Simulation summary

Calculations on TiSiC2 (#115) with SevenNet-0 (machine-learned potential) yield a single-crystal elastic constant C44 of 75.46 GPa.

With RPBE, we obtain for V4CN3 (#221) (under 7.5 GPa) an atomic volume of 8.8 Å3/atom.

Calculations on Be3MgS2Te2 (#160) with DFT-PBE yield a single-crystal elastic constant C13 of 30.83 GPa, a single-crystal elastic constant C33 of 129.9 GPa and a single-crystal elastic constant C44 of 28.98 GPa.

With MACE-MPA-0 (machine-learned potential), we obtain for wurtzite gallium arsenide a single-crystal elastic constant C44 of 25.80 GPa, a νH of 0.292, a calculated Vickers hardness (empirical relation) of 4.795 GPa, an aggregate compressional wave velocity VP of 4.621 km s⁻¹, a polycrystalline transverse sound velocity of 2.503 km s⁻¹ and a Debye temperature ΘD from the average sound velocity of 289.5 K. Measurements on GaAs (F-43m) find a Poisson's ratio of 0.24, a longitudinal speed of sound of 5.24 km/s and a transverse speed of sound of 3.35 km/s (300 K). Measurements on GaAs (sphalerite, F-43m) find a Vickers hardness of 7.5 GPa (50 g load). Measurements on GaAs (zincblende, F-43m) find a Debye temperature of 355 K.

Calculations on Si2C3 (#119) (applied [110]–[001] shear of +3.6%) with DFT-PBE yield a strain-induced change in total energy of 8.944 meV atom⁻¹ and a stress in shear of 8.327 GPa.

Calculations on rutile tin dioxide (#136) ((001) plane strained biaxially by +2%, remaining dimensions unchanged) with DFT-PBE yield a min. optical phonon freq. at Γ (imag. as negative) of 130.2 cm-1.

Calculations on VPtTe4 (P2/m) (-2% biaxial strain in the (001) plane) with PBE+D3(BJ) yield a unit-cell edge length a of 5.512 Å, a lattice parameter b of 3.753 Å, a unit-cell edge length c of 6.997 Å, a density of 8.684 g/cm3, an average nearest-neighbor distance ⟨dNN⟩ of 2.683 Å and a shortest V–neighbor distance in the first coordination shell of 2.690 Å.

Calculations on BiRu2AsO6 (#146) with rev-vdW-DF2 yield an atomic volume of 12.1 Å3/atom.

Calculations on SrMgH4 (#36) with DFT-PBE yield a formation energy from the elements of -0.39 eV atom⁻¹.

Calculations on TaNbCo6 (P-6m2) with PET-OMat-S (machine-learned potential) yield an atomic volume of 12.0 Å3/atom.

Calculations on β-silicon carbide with rev-vdW-DF2 yield a structural energy difference relative to the R3m form of -555.9 meV atom⁻¹.

Calculations on Ag2Ga2Se3Te (#156) with PBE+D3 yield a density of states N(E) averaged over approximately EF ± 0.2 eV of 0.469 states/eV per atom.

With DFT-PBEsol, we obtain for GaAlAsSb (#156) a formation energy from the elements of -0.23 eV atom⁻¹.

Calculations on a freestanding sheet of cobalt(II) bromide (biaxially strained in plane by +3%) with DFT-PBEsol yield an IP of 5.93 eV.

With DFT-PBE, we obtain for CsInO2 (#194) (under 16 GPa) an atomic volume of 15.3 Å3/atom.

With DFT-PBE, we obtain for IrNi3Ge2Si2 (#6) ((001) plane strained biaxially by +3%, remaining dimensions unchanged) a density of states N(E) averaged over approximately EF ± 0.2 eV of 0.323 states/eV per atom, a strain-induced change in total energy of 25.72 meV atom⁻¹ and an average in-plane stress (tensile positive) of 9.558 GPa.

With DFT (LDA), we obtain for Cs2Ni3P2I2 (#42) ((100) biaxial strain, ε = -1%) a calculated band-gap energy of 1.18 eV.

With DFT-PBE, we obtain for tetragonal hafnium oxide (under 8 GPa) a ΔV/V0 of -4.010 %.

With DFT-PBEsol, we obtain for BVC2 (P63mc) a min. optical phonon freq. at Γ (imag. as negative) of -52.13 cm-1.

With DFT (r2SCAN), we obtain for In3Al4P3As4 (#160) (-1.6% axial strain in the [0001] direction) a strain-induced change in total energy of 2.478 meV atom⁻¹ and a σ (uniaxial, tension positive) of -2.056 GPa.

With Stillinger-Weber (force field), we obtain for HgZn3Te4 (P3m1) a min. optical phonon freq. at Γ (imag. as negative) of 31.58 cm-1.

With DFT-PBEsol, we obtain for InGaAl2AsP2Sb (#6) (applied [001]–[010] shear of +1.5%) an average nearest-neighbor distance ⟨dNN⟩ of 2.441 Å, a shortest Ga–neighbor distance in the first coordination shell of 2.374 Å and a first-shell Ga bond distance (max.) of 2.582 Å.

With DFT-PBEsol, we obtain for ReRu (#164) a density of states N(E) averaged over approximately EF ± 0.2 eV of 0.749 states/eV per atom and an average electron speed at the Fermi level of 5.729 10⁵ m/s.

Calculations on HfTiN2 (P4/mmm) with DFT (r2SCAN) yield a formation energy from the elements of -1.96 eV atom⁻¹.

With DFT-PBE, we obtain for LiTl2InF6 (#225) (+2% axial strain in the [001] direction) a min. optical phonon freq. at Γ (imag. as negative) of 41.98 cm-1, a direction-averaged optical dielectric constant of 3.066, a direction-averaged n(0) of 1.751 and a linear birefringence (e-ray index minus o-ray index) of -0.003.

With DFT-PBEsol, we obtain for FeCoMn2 (#225) (cell parameters taken from FeCoPd2) a largest atomic spin magnetic moment of 2.964 μB.

Calculations on ordered AlAs0.5Sb0.5 (#115) with DFT (LDA) yield a calculated direct band gap of 0.582 eV.

Calculations on ordered Al0.2Sc0.8N (#166) ((0001) biaxial strain, ε = +2%) with DFT (r2SCAN) yield a strain-induced change in total energy of 13.73 meV atom⁻¹ and an average in-plane stress (tensile positive) of 9.887 GPa.

With DFT-PBE, we obtain for Mg6ZnS7 (#166) (-1.5% axial strain in the [0001] direction) a strain-induced change in total energy of 1.706 meV atom⁻¹, a σ (uniaxial, tension positive) of -1.972 GPa and a reciprocal of the direction-averaged inverse hole effective mass of 0.889 m_0.

Calculations on MoRuPt4Si6 (#6) with DFT-PBEsol yield a unit-cell edge length a of 5.443 Å, a lattice parameter b of 3.518 Å, a unit-cell edge length c of 9.017 Å, a density of 11.02 g/cm3, an average nearest-neighbor distance ⟨dNN⟩ of 2.428 Å and an interaxial angle β in the conventional cell of 90.34 degrees.

With MACE-MPA-0 (machine-learned potential), we obtain for corundum-type Mg4Ta2O9 (P-3c1) (+1.2% biaxial strain in the (11-20) plane) an atomic volume of 11.4 Å3/atom. Measurements on unstrained Mg4Ta2O9 (P-3c1) find a volume of 10.82 Å³/atom (diffraction).

With hybrid DFT (HSE06), we obtain for InAl2GaO6 (R3) a calculated direct band gap of 4.560 eV.